Calculated properties

| Crystal | Space group | Case | Functional | Cell volume per atom [Å3/atom] | expt. |
|---|---|---|---|---|---|
| LiCo6P4 | P-6m2 | -3% biaxial strain in the (11-20) plane | PET-OMAD-S (machine-learned potential) | 10 | - |
| chalcopyrite zinc tin phosphide | I-42d, No. 122 | - | MACE-MPA-0 (machine-learned potential) | 23 | - |
| selenium | P3_121, No. 152 | -2.4% biaxial strain in the (0001) plane | SevenNet-l3i5+D3(BJ) (machine-learned potential) | 25 | unstrained Se (P3221): volume 27.10 Å³/atom (diffraction) |
| MnZnOS | P3m1, No. 156 | - | PBE | 17 | - |